formula  space group  system  measured  method  remark  average volume per atom [Å3/atom]
tetragonal Sc₂Y  #139  -  -  SCAN+rVV10  -  27.3
LiNbOsSi  F-43m  -  -  LDA  -  13.5
hexagonal BaPtTe  #187  -  -  LDA  -  27.3
orthorhombic SrAu₂GeSn  #44  -  -  PET-OMat-S (machine-learned potential)  -  24.0
trigonal Ni₄Bi₃PTe₄  #156  -  -  rVV10  -  24.1
hexagonal Zr₂NTe  #194  -  -  PET-MAD-S 1.6 (machine-learned potential)  -  17.6
AlBP2  P-4m2  -1% uniaxial strain along [110]  -  PBEsol  -  15.6
orthorhombic ordered In₀.₆Al₀.₄As₀.₄P₀.₆  #44  -  -  r2SCAN+D3(BJ)  -  24.2
monoclinic POFCl₂  #14  pressure: 4 GPa  -  HSE06+D3(BJ)  -  17.3
trigonal NaLi₂LaSb₂  #164  -  -  r2SCAN  -  24.6
tetragonal CaTiIr  #129  -  -  PET-OMat-S (machine-learned potential)  -  22.4
orthorhombic Li₃H₂F  #71  -  -  HSE06  -  8.1
monoclinic Ta₂V₂CN  #6  -  -  optPBE-vdW  -  12.4
tetragonal TaW₂N₃  #123  -  -  optB86b-vdW  -  11.9
trigonal RbCaSbI₆  #149  ε_biax = +1.5% in the (0001) plane  -  LDA  doubtful: it relaxed to a cell whose proportions differ from the given one's by over 8%  43.3
rhombohedral Na₅CuSb₂  #166  -  -  PBEsol  -  26.1
monoclinic Sb₂Se₂Te  #12  -  Sb2Se2Te (R3m): volume = 28.79 Å³/atom (diffraction)  r2SCAN+rVV10  -  28.9
cubic RhCu  #221  -  -  MS-PBEl  -  12.7
cubic VRuIrGa  #216  -  -  PBEsol  -  13.4
tetragonal AuIn₃As₂Te₂  #115  pressure: 4 GPa  -  PBEsol+D4  -  28.0
tetragonal V₅Al  #123  -  -  r2SCAN  -  13.6
rhombohedral ordered Si₀.₅Ge₀.₂₅Sn₀.₂₅  #160  ε_biax = +2.4% in the (0001) plane  -  PET-MAD-S 1.6 (machine-learned potential)  -  25.0
MgY4Zn2Al  R-3m  -  -  PET-OMAD-S (machine-learned potential)  -  23.2
rhombohedral In₅Al₂P₄As₃  #160  -  -  r2SCAN  -  25.3